Relaxed structures from a DFT study of Ni on Mg's site in MgAl2O4 (Fd-3m)

They can include metastable forms and reference structures, such as a clean host or a free molecule. Learned potentials proposed many of the starting structures, and made any amorphous part.

A periodic cell (Al24Mg11NiO48, atomic moments summing to 1.9 μB), relaxed in r2SCAN with forces of up to 0.23 eV/Å left:
84
Lattice="-8.0847 -4.0424 4.0424 -4.0424 4.0424 8.0847 -4.0424 8.0847 -4.0424" pbc="T T T"
Al -4.031 6.06 -2.029
O -5.94 6.182 -1.92
O -9.992 3.933 -0.081
O -4.146 6.176 -0.115
O -5.939 7.981 -0.119
Al -2.03 2.022 -0.009
Al -8.077 4.045 0.009
Al -6.054 6.066 -0.005
O -3.935 1.906 0.11
O -6.164 4.153 0.105
O -7.964 5.954 0.108
Mg -7.071 1.012 1.009
Ni -11.132 5.074 0.99
Mg -7.069 9.091 1.011
O -3.93 0.103 1.914
O -10.215 1.897 1.907
O -2.129 1.911 1.905
O -7.956 4.149 1.911
O -6.164 5.955 1.907
Al -2.014 0.007 2.012
Al -4.039 2.015 2.022
Al -6.052 4.041 2.018
Al -8.076 6.052 2.017
O -8.2 -0.108 2.117
O -5.947 2.129 2.128
O -12.204 3.933 2.13
O -4.144 3.928 2.129
O -9.99 6.138 2.132
O -8.203 7.962 2.119
Mg -5.057 -1.019 3.037
Mg -9.111 3.047 3.011
Mg -5.049 7.072 3.032
O -8.219 -1.895 3.904
O -10.006 -0.108 3.922
O -4.149 2.125 3.933
O -5.946 3.931 3.93
O -8.194 6.169 3.928
O -10.003 7.962 3.919
Al -8.094 0.01 4.029
Al -6.064 2.021 4.039
Al -12.113 4.045 4.046
Al -4.035 4.036 4.04
Al -10.105 6.052 4.046
Al -8.089 8.079 4.034
O -6.18 0.109 4.145
O -7.981 1.92 4.142
O -6.178 8.191 4.143
O -7.976 9.988 4.146
O -10.211 4.149 4.166
O -12.015 5.954 4.159
Mg -7.077 5.044 5.046
Mg -11.114 1.012 5.051
Mg -11.111 9.092 5.054
O -7.978 0.11 5.942
O -7.979 8.191 5.945
O -6.172 1.91 5.951
O -12.017 4.154 5.958
O -3.931 4.153 5.95
O -10.216 5.955 5.958
Al -6.072 -0.006 6.051
Al -8.084 2.022 6.058
Al -10.104 4.041 6.07
Al -12.128 6.066 6.068
Al -6.068 8.079 6.054
O -9.995 2.129 6.175
O -8.193 3.931 6.176
O -14.042 6.181 6.182
O -5.963 6.173 6.16
O -12.242 7.981 6.183
Mg -9.086 -1.019 7.066
Mg -5.047 3.035 7.076
Mg -9.09 7.072 7.073
O -8.19 2.125 7.974
O -9.993 3.928 7.978
O -12.237 6.176 7.976
Al -10.101 2.015 8.083
Al -8.083 4.036 8.087
Al -14.15 6.06 8.091
O -10.208 0.103 8.194
O -12.013 1.906 8.188
O -6.173 4.153 8.191
O -10.218 1.91 9.994
Al -10.111 0.006 10.109
Al -12.132 2.022 10.092

A periodic cell (Al24Mg11NiO48, charge +2), relaxed in r2SCAN with forces of up to 0.10 eV/Å left:
84
Lattice="-8.0847 -4.0424 4.0424 -4.0424 4.0424 8.0847 -4.0424 8.0847 -4.0424" pbc="T T T"
Al -4.009 5.998 -2.059
O -5.904 6.199 -1.942
O -4.102 6.22 -0.174
O -5.899 7.997 -0.169
O -10.167 3.879 -0.088
Al -2.06 1.987 0.033
Al -8.028 4.053 0.001
Al -6.031 6.08 -0.031
O -3.938 1.904 0.12
O -6.154 4.176 0.09
O -7.975 5.961 0.094
Mg -7.09 1.003 1.032
Ni -11.011 5.047 1.017
Mg -7.08 9.085 0.98
O -3.942 0.107 1.915
O -10.194 1.863 1.909
O -2.132 1.897 1.915
O -7.997 4.185 1.883
O -6.151 5.973 1.872
Al -2.065 0.01 1.988
Al -4.061 2.023 2.022
O -12.13 3.976 2.001
Al -6.046 4.05 2.01
Al -8.025 6.073 1.998
O -5.969 2.15 2.121
O -4.148 3.939 2.105
O -10.154 6.232 2.1
O -8.225 7.944 2.111
O -8.157 -0.179 2.193
Mg -5.08 -0.998 3.027
Mg -9.1 3.045 3.026
Mg -5.027 7.054 3.022
O -4.158 2.137 3.921
O -5.953 3.959 3.909
O -8.235 6.148 3.885
O -10.001 7.98 3.944
O -9.946 -0.167 3.963
Al -6.066 2.051 4.037
Al -4.041 4.04 4.015
Al -8.092 8.046 4.042
O -8.084 -1.987 4.056
Al -8.058 0.055 4.085
O -7.978 1.94 4.15
Al -12.1 4.077 4.076
O -10.221 4.187 4.142
Al -10.133 6.09 4.091
O -7.974 9.934 4.14
O -6.173 0.135 4.166
O -12.028 5.973 4.164
O -6.166 8.134 4.162
Mg -11.091 1.012 5.038
Mg -7.069 5.055 5.055
Mg -11.136 9.105 5.064
O -3.933 4.133 5.937
O -7.981 0.154 5.966
O -6.174 1.949 5.955
O -12.024 4.165 5.961
O -10.241 5.972 5.973
O -7.949 8.142 5.961
Al -6.089 0.077 6.078
Al -8.091 2.06 6.067
Al -10.11 4.052 6.078
Al -12.145 6.064 6.077
O -10 2.15 6.165
O -8.208 3.961 6.179
O -5.899 6.126 6.231
O -14.048 6.151 6.178
O -12.287 7.989 6.22
Mg -9.092 -1.007 7.05
Mg -5.037 3.035 7.09
Mg -9.093 7.056 7.088
O -8.202 2.142 7.978
O -10.018 3.937 7.983
O -12.28 6.203 8.002
Al -10.104 2.02 8.074
Al -8.11 4.041 8.086
Al -14.169 5.982 8.077
O -10.213 0.101 8.175
O -12.01 1.902 8.19
O -6.178 4.144 8.198
Al -10.136 -0.027 10.047
O -10.214 1.88 10.004
Al -12.097 1.973 10.069
Al -14.12 3.993 10.127

A periodic cell (Al24Mg11NiO48, charge +2, atomic moments summing to 1.9 μB), relaxed in r2SCAN with forces of up to 0.21 eV/Å left:
84
Lattice="-8.0847 -4.0424 4.0424 -4.0424 4.0424 8.0847 -4.0424 8.0847 -4.0424" pbc="T T T"
Al -4.028 6.033 -2.029
O -5.927 6.193 -1.925
O -10.037 3.967 -0.077
O -4.136 6.194 -0.128
O -5.927 7.984 -0.128
Al -2.042 2.003 0.005
Al -8.06 4.057 0.004
Al -6.051 6.069 -0.009
O -3.936 1.903 0.107
O -6.164 4.162 0.099
O -7.967 5.961 0.1
Mg -7.085 1.012 1.011
Ni -11.114 5.047 1.01
Mg -7.069 9.091 1.013
O -3.933 0.11 1.909
O -10.209 1.894 1.914
O -2.127 1.904 1.908
O -7.97 4.162 1.901
O -6.16 5.957 1.9
Al -2.041 0.006 2.014
Al -4.046 2.019 2.018
Al -6.056 4.044 2.013
Al -8.058 6.056 2.008
O -8.184 -0.141 2.145
O -5.955 2.134 2.121
O -4.15 3.927 2.12
O -12.189 3.965 2.099
O -10.041 6.138 2.092
O -8.213 7.949 2.118
Mg -5.058 -1.014 3.029
Mg -9.101 3.043 3.025
Mg -5.049 7.066 3.028
O -9.971 -0.143 3.935
O -4.145 2.131 3.93
O -5.948 3.934 3.922
O -8.215 6.161 3.911
O -10.009 7.95 3.914
O -8.146 -1.954 3.964
Al -8.073 0.022 4.043
Al -6.06 2.031 4.034
Al -4.039 4.037 4.028
Al -8.089 8.069 4.036
O -7.976 1.92 4.143
Al -12.118 4.054 4.072
Al -10.119 6.058 4.072
O -6.174 0.119 4.152
O -10.221 4.162 4.157
O -12.026 5.958 4.16
O -6.174 8.176 4.151
O -7.978 9.979 4.15
Mg -11.107 1.008 5.037
Mg -7.074 5.055 5.048
Mg -11.11 9.094 5.058
O -7.972 0.119 5.943
O -6.17 1.92 5.95
O -3.926 4.152 5.944
O -12.023 4.162 5.964
O -10.226 5.958 5.966
O -7.971 8.175 5.951
Al -6.07 0.025 6.056
Al -8.086 2.03 6.059
Al -10.108 4.044 6.07
Al -12.135 6.069 6.076
Al -6.059 8.067 6.062
O -10 2.135 6.165
O -8.198 3.934 6.174
O -14.052 6.193 6.194
O -5.929 6.155 6.188
O -12.257 7.985 6.193
Mg -9.09 -1.015 7.064
Mg -5.046 3.034 7.075
Mg -9.096 7.067 7.077
O -8.19 2.129 7.973
O -9.999 3.927 7.973
O -12.26 6.197 7.988
Al -10.101 2.019 8.072
Al -8.088 4.036 8.083
Al -14.159 6.034 8.094
O -10.212 0.11 8.185
O -12.012 1.903 8.182
O -6.172 4.15 8.199
O -10.211 1.905 9.99
Al -10.112 0.006 10.074
Al -12.113 2.006 10.071

A periodic cell (Al24Mg11NiO48, charge +2, atomic moments summing to 3.7 μB), relaxed in r2SCAN with forces of up to 0.16 eV/Å left:
84
Lattice="-8.0847 -4.0424 4.0424 -4.0424 4.0424 8.0847 -4.0424 8.0847 -4.0424" pbc="T T T"
Al -4.025 6.019 -2.038
O -5.92 6.195 -1.932
O -10.048 3.982 -0.056
O -4.128 6.201 -0.146
O -5.926 7.99 -0.132
Al -2.056 2.004 0.004
Al -8.046 4.059 -0.001
Al -6.044 6.074 -0.015
O -3.94 1.902 0.114
O -6.158 4.166 0.096
O -7.962 5.96 0.105
Mg -7.088 1.012 1.021
Ni -11.111 5.052 1.012
Mg -7.074 9.093 1.011
O -3.939 0.108 1.914
O -10.21 1.887 1.911
O -2.125 1.904 1.903
O -7.971 4.162 1.893
O -6.153 5.958 1.891
Al -2.054 0.006 2.018
Al -4.053 2.02 2.021
Al -6.047 4.044 2.009
Al -8.043 6.054 2.008
O -5.959 2.138 2.124
O -4.14 3.931 2.113
O -12.179 3.981 2.074
O -10.048 6.12 2.075
O -8.219 7.943 2.114
O -8.182 -0.148 2.157
Mg -5.063 -1.01 3.036
Mg -9.101 3.044 3.022
Mg -5.044 7.062 3.027
O -9.965 -0.149 3.939
O -4.148 2.134 3.927
O -5.942 3.939 3.915
O -8.215 6.15 3.907
O -10.009 7.944 3.905
O -8.136 -1.969 3.986
Al -6.064 2.035 4.034
Al -4.034 4.037 4.02
Al -8.088 8.058 4.035
Al -8.069 0.038 4.052
O -7.978 1.927 4.145
Al -12.123 4.058 4.077
Al -10.113 6.056 4.081
O -7.975 9.97 4.148
O -6.175 0.12 4.152
O -10.229 4.162 4.152
O -12.017 5.959 4.16
O -6.172 8.164 4.152
Mg -11.101 1.011 5.034
Mg -11.112 9.094 5.049
Mg -7.073 5.045 5.05
O -7.972 0.119 5.947
O -3.915 4.154 5.95
Al -6.076 0.039 6.048
O -6.172 1.927 5.95
O -12.026 4.166 5.965
O -10.231 5.958 5.97
O -7.97 8.164 5.95
Al -8.088 2.034 6.058
Al -10.113 4.044 6.076
Al -12.137 6.074 6.078
Al -6.057 8.057 6.065
O -9.999 2.138 6.163
O -8.208 3.938 6.181
O -5.928 6.145 6.194
O -14.054 6.194 6.201
O -12.255 7.99 6.196
Mg -9.087 -1.011 7.06
Mg -5.046 3.034 7.077
Mg -9.095 7.063 7.079
O -8.196 2.134 7.975
O -10.009 3.931 7.982
O -12.269 6.201 7.994
Al -10.102 2.02 8.069
Al -8.102 4.038 8.089
Al -14.161 6.019 8.097
O -10.209 0.108 8.183
O -12.009 1.902 8.182
O -6.173 4.153 8.207
O -10.22 1.904 9.999
Al -10.104 0.006 10.067
Al -12.119 2.005 10.065

A periodic cell (Al24Mg11NiO48, charge +4), relaxed in r2SCAN with forces of up to 0.17 eV/Å left:
84
Lattice="-8.0847 -4.0424 4.0424 -4.0424 4.0424 8.0847 -4.0424 8.0847 -4.0424" pbc="T T T"
Al -4.018 5.962 -2.035
O -5.894 6.2 -1.947
O -4.106 6.214 -0.162
O -5.902 7.997 -0.158
Al -2.094 1.986 0.02
O -10.082 3.995 -0.004
Al -8.005 4.066 0.008
Al -6.028 6.077 -0.023
O -3.946 1.897 0.122
O -6.139 4.18 0.089
O -7.954 5.969 0.088
Mg -7.082 1.007 1.036
Ni -11.116 5.041 1.009
Mg -7.077 9.099 0.996
O -3.955 0.107 1.913
O -10.204 1.862 1.92
O -2.127 1.892 1.907
O -7.962 4.179 1.888
O -6.137 5.974 1.874
Al -2.099 0.004 2.004
Al -4.061 2.021 2.022
Al -6.03 4.055 2.013
O -10.105 6.085 2.032
Al -8.003 6.06 1.99
O -5.964 2.151 2.127
O -4.138 3.931 2.105
O -12.127 3.997 2.054
O -8.242 7.931 2.096
O -8.168 -0.174 2.182
Mg -5.078 -1.004 3.03
Mg -9.105 3.067 3.019
Mg -5.025 7.047 3.028
O -4.157 2.138 3.927
O -5.94 3.969 3.913
O -8.251 6.137 3.872
O -10.027 7.932 3.879
O -8.087 -2.017 4.033
O -9.941 -0.173 3.956
Al -6.064 2.073 4.034
Al -4.035 4.041 4.011
Al -8.096 8.035 4.026
Al -8.07 0.101 4.052
O -7.978 1.962 4.145
Al -12.115 4.067 4.114
Al -10.137 6.061 4.12
O -6.186 0.132 4.153
O -10.235 4.18 4.161
O -12.037 5.971 4.17
O -6.176 8.122 4.163
O -7.971 9.946 4.154
Mg -11.088 1.008 5.04
Mg -7.074 5.054 5.049
Mg -11.127 9.097 5.045
O -7.97 0.133 5.936
O -6.179 1.957 5.945
O -7.96 8.12 5.947
Al -6.085 0.1 6.041
O -3.916 4.143 5.952
O -12.035 4.18 5.983
O -10.25 5.977 5.986
Al -8.09 2.073 6.059
Al -10.111 4.055 6.091
Al -12.147 6.077 6.096
Al -6.045 8.022 6.077
O -9.997 2.152 6.159
O -8.21 3.969 6.183
O -5.895 6.118 6.228
O -14.07 6.202 6.23
O -12.282 7.998 6.223
Mg -9.094 -1.003 7.043
Mg -5.04 3.035 7.082
Mg -9.094 7.046 7.099
O -8.196 2.138 7.966
O -10.018 3.931 7.983
O -12.286 6.216 8.019
Al -10.101 2.022 8.06
Al -8.111 4.041 8.088
Al -14.16 5.963 8.107
O -10.209 0.107 8.169
O -12.001 1.897 8.177
O -6.169 4.143 8.208
Al -10.119 0.006 10.024
O -10.215 1.892 9.996
Al -12.102 1.985 10.029

A periodic cell (Al24Mg11NiO48, charge +4, atomic moments summing to 3.7 μB), relaxed in r2SCAN with forces of up to 0.11 eV/Å left:
84
Lattice="-8.0847 -4.0424 4.0424 -4.0424 4.0424 8.0847 -4.0424 8.0847 -4.0424" pbc="T T T"
Al -4.027 5.991 -2.037
O -5.913 6.198 -1.939
O -4.119 6.208 -0.156
O -5.911 7.992 -0.147
Al -2.067 2.003 0.013
O -10.064 3.99 -0.042
Al -8.032 4.058 0.006
Al -6.034 6.074 -0.02
O -3.946 1.899 0.119
O -6.152 4.172 0.097
O -7.958 5.959 0.1
Mg -7.093 1.01 1.017
Ni -11.111 5.042 1.012
Mg -7.068 9.093 1.007
O -3.946 0.112 1.913
O -10.213 1.882 1.91
O -2.121 1.901 1.91
O -7.973 4.168 1.893
O -6.143 5.961 1.884
Al -2.068 0.004 2.011
Al -4.057 2.016 2.022
Al -6.046 4.047 2.005
Al -8.023 6.056 1.998
O -5.969 2.138 2.123
O -4.142 3.921 2.114
O -12.165 3.99 2.058
O -10.067 6.104 2.055
O -8.226 7.939 2.11
O -8.178 -0.158 2.166
Mg -5.063 -1.011 3.036
Mg -9.106 3.048 3.017
Mg -5.039 7.057 3.027
O -9.957 -0.158 3.944
O -4.151 2.133 3.929
O -5.942 3.946 3.911
O -8.233 6.147 3.89
O -10.012 7.939 3.897
O -8.116 -1.976 4.007
Al -8.075 0.056 4.047
Al -6.064 2.05 4.033
Al -4.032 4.04 4.018
Al -8.089 8.051 4.033
O -7.978 1.933 4.144
Al -12.116 4.058 4.091
O -10.229 4.168 4.15
Al -10.125 6.056 4.1
O -7.972 9.97 4.15
O -6.181 0.124 4.161
O -12.022 5.959 4.165
O -6.177 8.149 4.156
Mg -11.105 1.01 5.03
Mg -7.073 5.055 5.049
Mg -11.116 9.093 5.055
O -7.961 0.124 5.941
O -6.173 1.945 5.949
O -3.916 4.159 5.947
O -7.966 8.149 5.946
O -12.026 4.172 5.971
O -10.238 5.961 5.98
Al -6.066 0.069 6.057
Al -8.089 2.051 6.058
Al -10.118 4.048 6.077
Al -12.143 6.074 6.089
Al -6.057 8.045 6.066
O -9.999 2.138 6.154
O -8.211 3.946 6.18
O -5.916 6.137 6.206
O -14.062 6.198 6.209
O -12.27 7.992 6.212
Mg -9.086 -1.011 7.059
Mg -5.041 3.04 7.081
Mg -9.095 7.057 7.084
O -8.193 2.133 7.971
O -10.008 3.921 7.98
O -12.278 6.208 8.003
Al -10.1 2.016 8.065
Al -8.104 4.04 8.091
Al -14.159 5.991 8.096
O -10.209 0.112 8.177
O -12.004 1.899 8.177
O -6.176 4.159 8.207
O -10.212 1.901 10.001
Al -10.112 0.004 10.054
Al -12.109 2.003 10.055

A periodic cell (Al24Mg11NiO48, charge -2), relaxed in r2SCAN with forces of up to 0.13 eV/Å left:
84
Lattice="-8.0847 -4.0424 4.0424 -4.0424 4.0424 8.0847 -4.0424 8.0847 -4.0424" pbc="T T T"
Al -4.032 6.101 -2.028
Al -6.048 8.072 -2.019
O -5.964 6.149 -1.909
O -9.95 3.895 -0.162
O -4.149 6.156 -0.092
O -5.964 7.966 -0.09
Al -2.059 1.99 -0.026
Al -8.109 4.05 -0.001
Al -6.054 6.061 -0.008
O -3.959 1.895 0.108
O -6.16 4.151 0.103
O -7.935 5.95 0.12
Mg -7.069 1.009 1.03
Ni -11.121 5.783 0.993
Mg -7.084 9.103 0.996
O -3.975 0.076 1.942
O -10.203 1.902 1.914
O -2.179 1.888 1.9
O -7.93 4.144 1.913
O -6.149 5.953 1.916
Al -10.096 0.003 2.02
Al -4.055 1.992 2.028
Al -6.044 4.042 1.999
Al -8.048 6.056 2.037
O -8.183 -0.128 2.127
O -5.945 2.151 2.114
O -4.14 3.929 2.106
O -8.178 7.983 2.131
O -12.277 3.893 2.166
O -9.854 6.127 2.262
Mg -9.122 3.077 2.994
Mg -5.051 7.088 3.031
Mg -5.154 -1.09 3.125
O -8.348 -2.026 3.767
O -9.99 -0.128 3.935
O -4.142 2.146 3.916
O -5.932 3.954 3.91
O -9.986 7.982 3.938
Al -6.07 2.074 4.049
Al -12.118 4.05 4.007
Al -4 4.025 4.005
O -8.143 6.199 3.975
Al -8.075 8.099 4.041
Al -8.037 -0.089 4.08
O -6.131 0.246 4.127
O -7.98 1.964 4.137
Al -10.081 6.056 4.068
O -6.158 8.216 4.148
O -7.968 9.993 4.148
O -10.204 4.144 4.187
O -11.998 5.95 4.181
Mg -11.087 1.009 5.049
Mg -7.076 5.025 5.041
Mg -11.122 9.101 5.031
O -3.92 4.124 5.886
Al -6.081 -0.041 6.037
O -7.991 0.245 5.986
O -6.152 1.973 5.964
Al -8.068 2.073 6.047
O -12.015 4.15 5.956
O -10.2 5.953 5.968
O -7.969 8.214 5.959
Al -10.118 4.043 6.074
Al -12.123 6.061 6.062
O -6.005 6.188 6.111
Al -14.136 8.074 6.066
O -10.003 2.151 6.172
O -8.207 3.953 6.184
O -14.025 6.152 6.153
O -12.208 7.966 6.153
Mg -8.993 -1.091 6.962
Mg -5.007 3.09 7.109
Mg -9.086 7.087 7.067
O -8.202 2.146 7.974
O -10.012 3.929 7.978
O -12.209 6.157 7.967
O -10.174 0.076 8.14
Al -10.089 1.992 8.063
Al -8.113 4.024 8.116
Al -14.145 6.103 8.086
O -12.01 1.897 8.156
O -6.231 4.124 8.197
O -10.216 1.89 9.939
Al -12.143 1.99 10.057

A periodic cell (Al24Mg11NiO48, charge -1, atomic moments summing to 1 μB), relaxed in r2SCAN with forces of up to 0.22 eV/Å left:
84
Lattice="-8.0847 -4.0424 4.0424 -4.0424 4.0424 8.0847 -4.0424 8.0847 -4.0424" pbc="T T T"
Al -4.036 6.091 -2.025
Al -6.052 8.082 -2.02
O -5.962 6.164 -1.907
O -9.958 3.896 -0.164
O -4.151 6.166 -0.097
O -5.96 7.976 -0.097
Al -2.018 2.021 -0.01
Al -8.089 4.051 -0.006
Al -6.057 6.068 -0.002
O -3.94 1.91 0.109
O -6.164 4.152 0.108
O -7.952 5.957 0.113
Ni -11.02 5.134 0.947
Mg -7.064 1.018 1.004
Mg -7.072 9.105 1.001
O -3.95 0.095 1.925
O -10.211 1.909 1.904
O -2.143 1.91 1.907
O -7.958 4.159 1.909
O -6.165 5.956 1.914
Al -4.044 2.011 2.02
Al -6.06 4.047 2.013
Al -8.083 6.074 2.024
Al -10.091 8.093 2.022
O -8.194 -0.093 2.108
O -5.95 2.137 2.127
O -4.15 3.931 2.123
O -8.172 7.998 2.135
O -12.273 3.906 2.163
O -9.939 6.226 2.193
Mg -9.121 3.066 2.999
Mg -5.052 7.086 3.026
Mg -5.095 -1.05 3.072
O -8.249 -1.875 3.872
O -10.004 -0.097 3.925
O -4.153 2.137 3.926
O -5.949 3.94 3.924
O -9.984 7.998 3.944
Al -8.081 -0.001 4.029
Al -6.066 2.037 4.043
Al -12.119 4.048 4.021
Al -4.034 4.044 4.03
Al -10.091 6.072 4.041
O -8.167 6.19 3.95
Al -8.076 8.097 4.044
O -7.982 1.935 4.141
O -6.164 8.204 4.147
O -7.967 9.995 4.15
O -6.171 0.146 4.151
O -10.206 4.159 4.166
O -12.005 5.959 4.153
Mg -7.072 5.046 5.05
Mg -11.115 9.107 5.048
Mg -11.112 1.013 5.053
O -7.967 0.124 5.945
O -3.927 4.155 5.925
O -6.162 1.937 5.961
O -12.01 4.155 5.95
O -10.205 5.959 5.954
O -7.97 8.208 5.954
Al -8.077 2.031 6.054
Al -10.105 4.047 6.059
Al -12.12 6.067 6.055
O -5.969 6.184 6.148
O -9.992 2.134 6.168
O -8.194 3.937 6.174
O -14.026 6.168 6.153
O -12.219 7.975 6.155
Mg -9.07 -1.031 7.046
Mg -5.018 3.072 7.102
Mg -9.087 7.085 7.068
O -8.195 2.132 7.965
O -9.996 3.934 7.967
O -12.219 6.17 7.962
Al -10.103 2.017 8.072
Al -8.089 4.039 8.093
Al -14.144 6.078 8.079
O -10.205 0.103 8.17
O -12.015 1.912 8.177
O -6.195 4.153 8.194
O -10.214 1.911 9.962
Al -10.098 0.002 10.098
Al -12.127 2.025 10.101
Al -14.147 4.051 10.099

A periodic cell (Al24Mg11NiO48, charge +1, atomic moments summing to 2.8 μB), relaxed in r2SCAN:
84
Lattice="-8.0847 -4.0424 4.0424 -4.0424 4.0424 8.0847 -4.0424 8.0847 -4.0424" pbc="T T T"
Al -4.028 6.03 -2.033
O -5.926 6.187 -1.929
O -10.034 3.966 -0.069
O -4.13 6.193 -0.137
O -5.927 7.986 -0.134
Al -2.043 2.004 0.009
Al -8.057 4.055 0.006
Al -6.047 6.069 -0.013
O -3.935 1.905 0.111
O -6.16 4.162 0.099
O -7.963 5.96 0.098
Mg -7.08 1.009 1.017
Ni -11.116 5.051 1.007
Mg -7.072 9.093 1.005
O -3.938 0.105 1.912
O -10.21 1.892 1.912
O -2.129 1.904 1.908
O -7.969 4.16 1.902
O -6.159 5.961 1.895
Al -2.045 0.006 2.008
Al -4.048 2.019 2.02
Al -6.05 4.044 2.016
Al -8.057 6.056 2.003
O -8.182 -0.138 2.15
O -5.956 2.136 2.126
O -4.145 3.932 2.119
O -12.192 3.966 2.089
O -10.038 6.134 2.085
O -8.213 7.952 2.115
Mg -5.063 -1.011 3.03
Mg -9.099 3.045 3.024
Mg -5.042 7.063 3.029
O -9.972 -0.138 3.94
O -4.151 2.13 3.928
O -5.948 3.943 3.923
O -8.217 6.157 3.906
O -10.008 7.952 3.91
O -8.152 -1.953 3.97
Al -8.074 0.029 4.049
Al -6.063 2.035 4.036
Al -4.038 4.038 4.029
Al -8.089 8.064 4.034
O -6.175 0.117 4.149
O -7.977 1.925 4.145
Al -12.116 4.055 4.066
Al -10.12 6.056 4.065
O -7.973 9.976 4.149
O -10.221 4.16 4.154
O -12.024 5.96 4.159
O -6.173 8.169 4.153
Mg -11.105 1.008 5.042
Mg -7.073 5.053 5.049
Mg -11.118 9.093 5.05
O -7.973 0.117 5.947
O -6.173 1.923 5.95
O -3.927 4.147 5.95
O -7.969 8.169 5.949
Al -6.074 0.03 6.048
O -12.023 4.162 5.963
O -10.228 5.961 5.963
Al -8.086 2.035 6.06
Al -10.107 4.044 6.073
Al -12.135 6.069 6.075
Al -6.055 8.06 6.068
O -9.997 2.136 6.166
O -8.199 3.942 6.174
O -14.052 6.187 6.197
O -5.929 6.151 6.193
O -12.256 7.986 6.196
Mg -9.092 -1.011 7.06
Mg -5.047 3.034 7.075
Mg -9.093 7.063 7.081
O -8.194 2.13 7.971
O -10.003 3.932 7.977
O -12.259 6.193 7.992
Al -10.102 2.019 8.075
Al -8.093 4.038 8.085
Al -14.155 6.03 8.094
O -10.21 0.105 8.185
O -12.011 1.905 8.187
O -6.173 4.147 8.196
O -10.215 1.904 9.993
Al -10.115 0.006 10.078
Al -12.113 2.004 10.079

A periodic cell (Al24Mg11NiO48, charge +3, atomic moments summing to 4.7 μB), relaxed in r2SCAN with forces of up to 0.11 eV/Å left:
84
Lattice="-8.0847 -4.0424 4.0424 -4.0424 4.0424 8.0847 -4.0424 8.0847 -4.0424" pbc="T T T"
Al -4.027 5.998 -2.035
O -5.915 6.197 -1.936
O -4.122 6.207 -0.153
O -5.914 7.994 -0.144
Al -2.069 2.004 0.014
O -10.06 3.994 -0.048
Al -8.033 4.059 0.007
Al -6.036 6.074 -0.018
O -3.945 1.901 0.119
O -6.152 4.17 0.098
O -7.958 5.96 0.102
Mg -7.089 1.01 1.021
Ni -11.11 5.046 1.014
Mg -7.072 9.094 1.006
O -3.946 0.11 1.914
O -10.214 1.888 1.909
O -2.123 1.902 1.909
O -7.973 4.166 1.896
O -6.145 5.963 1.886
Al -2.069 0.005 2.011
Al -4.059 2.019 2.022
Al -6.044 4.047 2.008
Al -8.026 6.056 1.998
O -5.965 2.139 2.126
O -4.141 3.927 2.113
O -12.172 3.994 2.064
O -10.061 6.107 2.063
O -8.223 7.942 2.112
O -8.179 -0.153 2.164
Mg -5.063 -1.011 3.035
Mg -9.101 3.047 3.021
Mg -5.038 7.059 3.029
O -9.96 -0.153 3.945
O -4.152 2.132 3.927
O -5.943 3.948 3.913
O -8.231 6.147 3.892
O -10.011 7.942 3.9
O -8.12 -1.976 4.003
Al -6.066 2.047 4.033
Al -4.033 4.039 4.016
Al -8.089 8.054 4.034
Al -8.074 0.053 4.051
O -7.975 1.932 4.148
Al -12.116 4.059 4.09
Al -10.125 6.056 4.096
O -6.18 0.115 4.16
O -10.228 4.166 4.15
O -12.022 5.96 4.165
O -6.176 8.152 4.157
O -7.971 9.975 4.152
Mg -11.104 1.011 5.034
Mg -7.072 5.051 5.051
Mg -11.117 9.094 5.052
O -7.964 0.115 5.944
O -6.176 1.941 5.948
O -3.918 4.157 5.948
O -7.966 8.152 5.947
O -12.025 4.17 5.971
O -10.237 5.963 5.978
Al -6.071 0.064 6.053
Al -8.091 2.047 6.058
Al -10.116 4.047 6.079
Al -12.141 6.074 6.087
Al -6.053 8.049 6.07
O -9.997 2.138 6.158
O -8.211 3.948 6.181
O -5.917 6.137 6.207
O -14.059 6.197 6.208
O -12.267 7.994 6.209
Mg -9.089 -1.01 7.06
Mg -5.046 3.04 7.079
Mg -9.094 7.059 7.084
O -8.197 2.133 7.972
O -10.011 3.927 7.983
O -12.276 6.207 8.002
Al -10.102 2.019 8.065
Al -8.108 4.039 8.091
Al -14.157 5.998 8.096
O -10.21 0.11 8.178
O -12.005 1.901 8.179
O -6.176 4.157 8.206
O -10.215 1.902 10
Al -10.112 0.005 10.056
Al -12.109 2.004 10.056
